Y4Se5S (C2/m) by r2SCAN meta-GGA -> E_g (r2SCAN, no SOC) 0.45 eV
Al3BC3 (P6_3cm) by r2SCAN meta-GGA -> E_g (r2SCAN, no SOC) 2.09 eV
AgHgI2 (P-1) by r2SCAN meta-GGA -> E_g (r2SCAN, no SOC) 1.77 eV
C3H8NNaO6S (P2_1/c) by r2SCAN meta-GGA -> E_g (r2SCAN, no SOC) 5.72 eV
Bi2CaB4O10 (P-1) by r2SCAN meta-GGA -> E_g (r2SCAN, no SOC) 4.10 eV
K2OHCl (P2_1/m) by r2SCAN meta-GGA -> E_g (r2SCAN, no SOC) 4.50 eV
Ba3Ge2P4 (C2/c) by r2SCAN meta-GGA -> E_g (r2SCAN, no SOC) 0.82 eV
yttrium tin fluoride (YSnF7) (P2_1) by r2SCAN meta-GGA -> E_g (r2SCAN, no SOC) 6.06 eV
RbGa3Se2O6F6 (P6_3mc) by r2SCAN meta-GGA -> E_g (r2SCAN, no SOC) 5.81 eV
KFr3Po2 (P-4m2) by r2SCAN meta-GGA -> E_g (r2SCAN, no SOC) 1.36 eV
Ti5La4Te3O24 (P1) by r2SCAN meta-GGA -> E_g (r2SCAN, no SOC) 2.33 eV
C2H10Cl2N2 (P2_1/c) by r2SCAN meta-GGA -> E_g (r2SCAN, no SOC) 5.96 eV
SrPtH3 (C2/c) by r2SCAN meta-GGA -> E_g (r2SCAN, no SOC) 1.74 eV
Tl2Ge2S5 (C2/c) by r2SCAN meta-GGA -> E_g (r2SCAN, no SOC) 2.29 eV; vs measured: Tl2Ge2S5 (phase not stated): band gap = 2.6 eV
C12H10BiBr3N2 (P-1) by r2SCAN meta-GGA -> E_g (r2SCAN, no SOC) 2.32 eV
barium indium selenide (BaIn2Se4) (I422) by r2SCAN meta-GGA -> E_g (r2SCAN, no SOC) 2.39 eV; vs measured: BaIn2Se4 (Fddd): band gap = 2.62 eV (single crystal, 11 K, optical energy gap)
potassium barium bromide (K4BaBr6) (Cmcm) by r2SCAN meta-GGA -> E_g (r2SCAN, no SOC) 4.98 eV
SrInI2Br (Cmcm) by r2SCAN meta-GGA -> E_g (r2SCAN, no SOC) 3.14 eV
C18H14N2O2 (P-1) by r2SCAN meta-GGA -> E_g (r2SCAN, no SOC) 2.66 eV
barium aluminum niobium oxide (Ba4AlNbO8) (P2_1/c) by r2SCAN meta-GGA -> E_g (r2SCAN, no SOC) 3.49 eV
C14H18Cl2N2O2Ti (Cc) by r2SCAN meta-GGA -> E_g (r2SCAN, no SOC) 3.51 eV
PbNp2O8 (C2/m) by r2SCAN meta-GGA -> E_g (r2SCAN, no SOC) 0.95 eV
rubidium thallium zinc fluoride (Rb3Tl3ZnF8) (R-3m) by r2SCAN meta-GGA -> E_g (r2SCAN, no SOC) 4.04 eV
C5H2F4N2 (P2_1/c) by r2SCAN meta-GGA -> E_g (r2SCAN, no SOC) 4.09 eV